Simulation summary

triclinic C<sub>20</sub>H<sub>10</sub>N<sub>2</sub> (P-1) was studied in PET-OMAD-S+D3(BJ) (machine-learned potential), where its mean atomic volume equals 9.6 Å^3/atom. Experiment gives it a volume of 10.24 Å³/atom (100 K, diffraction).